Simulation summary

r²SCAN+rVV10 gives α-Ta5Si3 in I4/mcm a bulk modulus K of 229 GPa. r²SCAN+D4 gives hafnium pentatelluride in Cmcm a bulk modulus K of 23 GPa. r²SCAN+rVV10 predicts that Al8SiO14 in Pmc21 has a bulk modulus K of 132 GPa. r²SCAN+rVV10 gives LiAu₂Ga₂ in Pmmn a bulk modulus K of 88 GPa. r²SCAN gives kyanite (Al₂SiO₅) in P1̄ a bulk modulus K of 192 GPa. In experiments on it, the bulk modulus is 193 GPa (kyanite, K' = 4). r²SCAN gives Mg₄CdSe₅ in I4̄ a bulk modulus K of 50 GPa. r²SCAN predicts that L12 VPd₃ has a bulk modulus K of 183 GPa. Experiment gives VPd3 (I4/mmm) a bulk modulus of 180.3 GPa (ultrasonic sound velocities at 10 MHz). r²SCAN gives LaRh2Ge2 in I4/mmm a bulk modulus K of 125 GPa. r²SCAN gives B2 ScCo a bulk modulus K of 101 GPa. r²SCAN gives MnCoGa in P3̄m1 a bulk modulus K of 129 GPa. r²SCAN gives NbVSi4 in P2 a bulk modulus K of 184 GPa. r²SCAN gives Mn₃ZnN antiperovskite a bulk modulus K of 131 GPa. r²SCAN+U gives CuFe₂V₃O₁₂ in P1̄ a bulk modulus K of 77 GPa. r²SCAN+rVV10 predicts that ScZr₃ in Pm3̄m has a bulk modulus K of 82 GPa. r²SCAN gives Nb₄Ru in C2/m a bulk modulus K of 202 GPa. r²SCAN+U predicts that PbMn₄O₈ in C2/m has a bulk modulus K of 83 GPa. r²SCAN+U predicts that Rb2NaMnF6 in I4/mmm has a bulk modulus K of 47 GPa. r²SCAN gives rhombohedral BaTiO3 in R3m a bulk modulus K of 115 GPa. Measurements on it find a bulk modulus of 124 GPa (rhombohedral perovskite, 175 K, high-pressure neutron powder diffraction). r²SCAN+U predicts that LiVSi₂O₆ in C2/c has a bulk modulus K of 133 GPa. r²SCAN+U+rVV10 gives 2H delafossite copper aluminum oxide a bulk modulus K of 189 GPa. In experiments on CuAlO2 (R-3m), the bulk modulus is 200 GPa (high-pressure X-ray diffraction). r²SCAN+rVV10 gives Cd₄Te₂SeS in I4̄2m a bulk modulus K of 50 GPa. r²SCAN+rVV10 predicts that tricobalt tetraselenide in C2/m has a bulk modulus K of 88 GPa. r²SCAN predicts that Ti₃Rh₂In₃ in P6̄2m has a bulk modulus K of 136 GPa. r²SCAN+rVV10 gives Sc5Ge2Te2 in Cmce a bulk modulus K of 75 GPa. r²SCAN predicts that magnesium nitride chloride in R3̄m has a bulk modulus K of 89 GPa. r²SCAN gives full-Heusler Co₂VSi a bulk modulus K of 242 GPa. r²SCAN predicts that Zr2TaC2 in C2/c has a bulk modulus K of 190 GPa. r²SCAN predicts that Nd2Co2In in Cmmm has a bulk modulus K of 67 GPa. GGA-PBEsol predicts that Sn₄SbSe₇ in Cm has a bulk modulus K of 37 GPa. r²SCAN predicts that Sc₃Ir₂Cu in Cmmm has a bulk modulus K of 146 GPa. r²SCAN gives Li₄Ca₂MgSi₂N₆ in C2/m a bulk modulus K of 109 GPa. r²SCAN+rVV10 gives La₃Sb₂S in Fddd a bulk modulus K of 64 GPa.